formula; symmetry; system; lab value; method; remark; result
ScInN2; R-3m; +4.5% uniaxial strain along [1-100], other dimensions held; -; PBE; -; "mean distance to the closest neighbouring atom 2.306 Å; shortest N–neighbor distance in the first coordination shell 2.285 Å; longest N bond length in the first coordination shell 2.418 Å"
monoclinic AlSbP2I2; P2/m, #10; -; -; PET-MAD-S 1.6 (machine-learned potential); doubtful: it relaxed to a cell whose proportions differ from the given one's by over 8%; bulk modulus K 29 GPa
trigonal SrMn2As2; P-3m1, #164; biaxially strained by -0.8% in the (0001) plane; unstrained SrMn2As2 (trigonal CaAl2Si2-type, P-3m1): ordered moment 3.6 μB (for Mn, neutron diffraction); BLYP; -; maximum spin magnetic moment on a single atom 3.878 μ_B
monoclinic Co6PdNi; Pm, #6; biaxially strained by -3% in the (001) plane; -; PET-OMat-S (machine-learned potential); -; atomic volume 10.9 Å³/atom
cubic Fe5CdO8; F-43m, #216; at p = 3 GPa; -; PBE; -; atomic volume 11.3 Å³/atom
tetragonal Ni3Al5; P4/mmm, #123; -; -; EAM (force field); doubtful: it relaxed to a cell whose proportions differ from the given one's by over 8%; atomic volume 12.4 Å³/atom
triclinic MgTiS3; P1, #1; -; -; r2SCAN; -; "a 3.533 Å; unit-cell edge length b 6.122 Å; unit cell dimension c 9.426 Å; volumetric mass density 2.794 g/cc; mean distance to the closest neighbouring atom 2.371 Å; shortest Mg–neighbor distance in the first coordination shell 2.460 Å"
tetragonal CaCoNiSb2; I-4m2, #119; -; -; r2SCAN; -; "density of states within about 0.2 eV of the Fermi energy 0.483 states/eV per atom; degree of spin polarisation around EF -28.70 %; maximum spin magnetic moment on a single atom 1.271 μ_B"
orthorhombic In3P2Sb; Imm2, #44; -; -; MACE-MPA-0 (machine-learned potential); -; lowest zone-center optical phonon frequency (negative if imaginary) 53.01 cm⁻¹
orthorhombic Ta2CN; Imm2, #44; Imm2 chemical order, 75% hetero-pairs; -; MACE-MPA-0 (machine-learned potential); -; energy measured from that of the Imm2 ordering with an unlike-pair fraction of 62% 19.52 meV atom⁻¹
rhombohedral La2FeAlO6; R-3, #148; biaxially strained by +1.6% in the (0001) plane; -; HSEsol; doubtful: the cells may be in different spin or electronic states, so their differences needn't come from the stated change; net magnetic moment μ 0.30 μB/atom
cubic RbSnF3; Pm-3m, #221; -; -; PBEsol; -; bulk modulus K 45 GPa
tetragonal ordered Cd0.5Zn0.5S; P-4m2, #115; +2% uniaxial strain parallel to [110]; -; LDA; -; ⟨ε⊥⟩ -0.790 %
rhombohedral Pt3SSe5; R3, #146; biaxially strained by +3% in the (0001) plane; -; PBE+D3(BJ); -; "elastic strain energy 20.78 meV atom⁻¹; mean biaxial stress (tension positive) 5.637 GPa"
monoclinic Ga6Se7; P2_1/m, #11; -; -; PBEsol; -; average distance from the Ga site to the atoms in its nearest-neighbour shell 2.631 Å
rhombohedral TlBPAs; R3m, #160; -3% equibiaxial strain in (11-20), other strain components zero; -; PBEsol; -; "Fermi-level density of states 0.136 states/eV per atom; elastic strain energy 22.96 meV atom⁻¹; mean biaxial stress (tension positive) -6.735 GPa"
hexagonal B2NP; P-6m2, #187; -; -; LDA; -; atomic volume 11.6 Å³/atom
SnGeSi2O8; Cmm2; -3% biaxial strain in the (001) plane; -; HSE06@PBE; -; calculated VBM–CBM gap 4.85 eV
orthorhombic Al3As2Sb; Imm2, #44; biaxially strained by -2% in the (001) plane; -; SevenNet-l3i5 (machine-learned potential); -; atomic volume 25.6 Å³/atom
Hf3ZrSi4S4; I4mm; -1.6% biaxial strain in the (100) plane; -; CHGNet 0.3.0+D3(BJ) (machine-learned potential); -; "elastic strain energy 7.270 meV atom⁻¹; mean biaxial stress (tension positive) -4.267 GPa"
trigonal Ge4SiC3; P3m1, #156; -; -; PBEsol; -; "a 3.429 Å; unit cell dimension c 11.61 Å; volumetric mass density 4.983 g/cc; mean distance to the closest neighbouring atom 2.045 Å"
trigonal AsGa3N4; P3m1, #156; -; -; revPBE+D3(BJ); -; ΔHf -0.07 eV atom⁻¹
GeBiSbS4; R3m; -; -; LDA; -; ΔHf -0.32 eV atom⁻¹
hexagonal Ni6GaSi2; P-62m, #189; -; -; PET-OMat-S (machine-learned potential); -; bulk modulus K 187 GPa